Within GGA-PBE, the (11-20) facet of In$_2$AsSb in P3m1 (film 6.8 angstroms in thickness) is found to have a surface energy of 0.34 J/m². The (010) facet of Mg$_2$CdHgTe$_4$ in Cm (film 9.3 angstroms in thickness) was studied in GGA-PBE, where its surface energy equals 0.22 J/m². Ba$_3$SiO$_5$ in I4/mcm was studied in GGA-PBEsol, where its formation energy equals -2.96 eV per atom. Within r²SCAN, Hg substituting for Al (site 5 of 5) in GaAl5N3As3 in P3m1 (20% Hg) is found to have a density of states within about 0.4 eV of the Fermi level of 0.161 states/eV per atom. Within MACE-MPA-0 (machine-learned potential), the (11-20) surface of InF3 in R-3c (10.8 Å film) is found to have a surface energy of 0.69 J/m². A two-dimensional structure of ScHO$_2$ in Cmc2$_1$ (2L) was studied in r2SCAN+D3(BJ), where its cleavage energy equals 0.93 J/m². The (110) facet of Fe$_2$PtPd in Pmmm (film 8.7 angstroms in thickness) was studied in GGA-PBEsol, where its surface energy equals 2.07 J/m². Within r²SCAN, a two-dimensional structure of Ti$_2$WSSe$_5$ is found to have a formation energy of -0.96 eV per atom. Within LDA, a neutral Si vacancy in TaSiAs in P4/nmm (24-atom cell, from the pure elements) (remark: doubtful: it includes the strain energy of another functional's geometry) is found to have a formation energy of 2.47 eV. Sc$_3$AlN$_4$ in Pm-3m was studied in SevenNet-0 (machine-learned potential), where its bulk modulus equals 215 GPa. Within PBE+D3, the (010) facet of Te$_2$GeO$_6$ in P2$_1$/c (film 6.9 angstroms in thickness) is found to have an ionization potential of 6.44 eV. An aluminum dopant on a silicon site (Al$_{Si}$) (site 1 of 3) in SnSiGe$_2$ in Pm (substituted fraction x = 1/6) was studied in vdW-DF-C09 (remark: doubtful: it includes the strain energy of another functional's geometry), where its substitution energy equals 0.00 eV. Within GGA-PBEsol, In$_2$Al$_8$P$_5$As$_5$ in Cm is found to have a mean electron effective mass of 0.34 electron masses. Measurements on undoped Sb2SeTe2 (alloy, R-3m) find a band gap of 0.38 eV (4.2 K, infrared transmission). A lead dopant on an antimony site (Pb$_{Sb}$) (next to 3 Se and 3 Te) in Sb$_2$SeTe$_2$ in R3m (substituted fraction x = 1/14) was studied in r²SCAN, where its calculated widest gap near the Fermi level equals 0.505 eV and its calculated gap between filled and empty levels equals 0.000 eV. Within MACE-MPA-0 (machine-learned potential), the (110) facet of MnFe in Pm-3m (film 7.8 angstroms in thickness) is found to have a surface energy of 2.37 J/m². Within HSE06+D3(BJ), the (11-20) surface of LiInTe2 in P3m1 (4.5 Å film) is found to have an electron affinity of 3.40 eV.